First-principles data

KLiTa2O6 (R32) | PBE | heat of formation: -2.68 eV per atom
Cs4CaPb3Br12 (Im-3m) | r2SCAN | heat of formation: -1.78 eV per atom
Y2ReO5 (P4/n) | r2SCAN+D3(BJ) | heat of formation: -3.13 eV per atom
Sn2GeSi (P-4m2) | r2SCAN+rVV10 | heat of formation: 0.10 eV per atom
Ag2TaNbO6 (C2) | r2SCAN+rVV10 (remark: doubtful: it includes the strain energy of another functional's geometry) | heat of formation: -2.08 eV per atom
Ba2AlVS6 (P4/mmm) | PBE | heat of formation: -1.23 eV per atom
TaSiCSn (Pmm2) | PET-OMat-S (machine-learned potential) | heat of formation: 0.53 eV per atom
TiTaGe2Si2 (F222) | PET-OMat-S (machine-learned potential) | heat of formation: -0.40 eV per atom
Pt3NiSi4 (Pm) | rSCAN (remark: doubtful: it includes the strain energy of another functional's geometry) | heat of formation: -0.59 eV per atom
YGaO3 (R32), R32 order with 57% unlike pairs | MACE-MPA-0 (machine-learned potential) | heat of formation: -2.71 eV per atom
NaBiTi2O6 (R3) | r2SCAN | heat of formation: -2.69 eV per atom
Co8Ge3Si (Pmm2) | MACE-MPA-0 (machine-learned potential) | heat of formation: -0.17 eV per atom
TaReS2Se2 (P3m1) | PBE+D3(BJ) | heat of formation: -0.63 eV per atom
Ti3MnNi2Ge3 (Amm2) | PBE | heat of formation: -0.59 eV per atom
MoSTe (R3m) | r2SCAN+rVV10 | heat of formation: -0.62 eV per atom
TiAl3 (titanium trialuminide) (C2/m) | LAK (remark: doubtful: it includes the strain energy of another functional's geometry) | heat of formation: -0.16 eV per atom [experiment: TiAl3 (I4/mmm): formation enthalpy = -148 kJ/mol, or -0.383 eV per atom (at 298 K, by direct reaction calorimetry)]